trigonal Sn4C9Si3 (space group P3m1), +2.4% (0001) biaxial strain | rVV10 | length of lattice vector a: 3.063 Å | cell length c: 27.45 Å | ρ: 4.967 g/cc | mean nearest-neighbor separation: 1.891 Å | minimum first-shell coordination distance d_min of Si: 1.873 Å | distance from Si to its farthest first-shell neighbor: 1.943 Å
zinc-blende GaN (space group F-43m), +0.75% uniaxial strain along [111] | DFT (LDA) | E_strain: 0.650 meV per atom | σ (uniaxial, tension positive): 2.768 GPa
tetragonal LiPSe2 (space group P4/mmm) | WC (remark: doubtful) | average DOS within approximately ±0.2 eV of the Fermi level: 0.253 states/eV per atom
trigonal Ir2Pd2GeSi (space group P3m1), (10-10) plane strained biaxially by +1.5%, remaining dimensions unchanged | DFT-PBE | average DOS within approximately ±0.2 eV of the Fermi level: 0.570 states/eV per atom | E_strain: 6.938 meV per atom | average in-plane stress (σxx + σyy)/2 (tensile > 0): 4.805 GPa
rock-salt YSb | DFT-r2SCAN | average DOS within approximately ±0.2 eV of the Fermi level: 0.111 states/eV per atom
tetragonal SiGe (space group I-4m2), under uniaxial strain of +2% in the [110] direction | MACE-MPA-0 (machine-learned potential) (remark: without LO-TO splitting) | highest Γ-point phonon frequency: 411 1/cm; vs observed: Si0.5Ge0.5 (diamond-type random alloy, Fd-3m): highest zone-centre phonon = 490 cm⁻¹ (film, 300 K, Raman scattering)
zinc-blende CdTe (space group F-43m), -1.2% (001) biaxial strain | PET-OMAD-S (machine-learned potential) | E_strain: 1.255 meV per atom | average in-plane stress (σxx + σyy)/2 (tensile > 0): -0.484 GPa
rutile SnO2, +1.6% (001) biaxial strain | DFT-PBEsol | out-of-plane strain normal to (001): -1.061 %